{"formula": "CoNi4Si10", "sg": "I4/m, no. 87", "case": "+1% (001) biaxial strain", "xc": "r²SCAN", "remark": "doubtful", "energy relative to the unstrained structure [meV/atom]": 1.620}
{"formula": "L12 ScAl3", "xc": "GGA-PBE", "atomic volume [Å^3/atom]": 17}
{"formula": "Ti2CoCu", "sg": "P2_1/m, no. 11", "xc": "DFT-LDA", "DOS within ~0.2 eV of E_F [states/eV per atom]": 1.007}
{"formula": "Sr2Pb2O3S", "sg": "Fmm2, no. 42", "case": "-1.6% (001) biaxial strain", "xc": "rev-vdW-DF2", "unit-cell parameter a [angstrom]": 7.565, "lattice constant b [angstrom]": 10.33, "unit cell dimension c [angstrom]": 8.626, "crystal density [g/cm^3]": 6.596, "average nearest-neighbor distance [angstrom]": 2.437, "distance from sulfur to the closest atom in its first coordination shell [angstrom]": 2.833}
{"formula": "3C-SiC", "expt.": "band gap = 2.3 eV (3C, indirect)", "xc": "HSE", "calculated band gap [eV]": 2.3}
{"formula": "YSc3Al3N7", "sg": "R3m", "case": "+2.4% biaxial strain in the (0001) plane", "xc": "GGA-PBEsol", "atomic volume [Å^3/atom]": 11}
{"formula": "Ni2SnBi", "sg": "P-6m2, no. 187", "case": "P = 4 GPa", "xc": "r²SCAN", "unit-cell parameter a [angstrom]": 3.977, "unit cell dimension c [angstrom]": 15.30, "crystal density [g/cm^3]": 10.58, "average nearest-neighbor distance [angstrom]": 2.564, "distance from tin to the closest atom in its first coordination shell [angstrom]": 2.583, "largest Sn–ligand distance in the first coordination shell [angstrom]": 2.630}
{"formula": "AgInTe2", "sg": "R3m, no. 160", "expt.": "AgInTe2 (I-42d): volume = 33.02 Å³/atom (diffraction)", "xc": "GGA-PBEsol", "atomic volume [Å^3/atom]": 33}
{"formula": "YSc2N3", "sg": "Immm, no. 71", "xc": "GGA-PBEsol", "bulk elastic modulus [GPa]": 194}
{"formula": "NdMn7O12", "sg": "Im-3", "xc": "PBE+U", "remark": "4f levels left out", "calculated E_CBM − E_VBM over the mesh k-points only (may exceed the true E_g, taken as 0 if below 0.1 eV) [eV]": 0.00}
{"formula": "HfZrO4", "sg": "P-4m2, no. 115", "case": "-0.75% (001) biaxial strain", "xc": "GGA-PBEsol", "energy relative to the unstrained structure [meV/atom]": 2.475, "mean in-plane stress (negative in compression) [GPa]": -4.510}
{"formula": "In2GaAlSe6", "sg": "R3", "xc": "GGA-PBE", "remark": "doubtful: the result may have an error that comes from the set-up or the analysis", "average first-shell bond length around the Se site [angstrom]": 2.660}